tetragonal intermetallic Pt$_3$CuAl$_2$ [P4/mmm] was studied in HSE, where its volume equals 14.0 Å³/atom.
MgAgGaTe3 [Cm] was studied in vdW-DF, where its volume equals 34.5 Å³/atom.
Within vdW-DF3-opt1, rhombohedral intermetallic BaSrPtZn [R3m] is found to have a volume of 33.4 Å³/atom.
Within r²SCAN, Hg3ZnS2Te2 [Pmm2] (remark: doubtful) is found to have a volume of 28.7 Å³/atom.
Within PET-OMat-S (machine-learned potential), trigonal ordered In$_{0.5}$Ga$_{0.5}$P$_{0.5}$Sb$_{0.5}$ [P3m1] (-1% equibiaxial strain in (0001)) is found to have a volume of 28.0 Å³/atom.
When unstrained MoP (P-6m2) is measured, the volume is 14.35 Å³/atom (diffraction). hexagonal molybdenum phosphide MoP [P-6m2] (+0.5% equibiaxial strain in (0001)) was studied in optB88-vdW, where its volume equals 14.8 Å³/atom.
monoclinic YInGe$_2$O$_7$ [C2] (+1% equibiaxial strain in (001)) was studied in GGA-PBEsol, where its volume equals 13.5 Å³/atom.
Within AM05, CuAl7 [P4/mmm] is found to have a volume of 15.4 Å³/atom.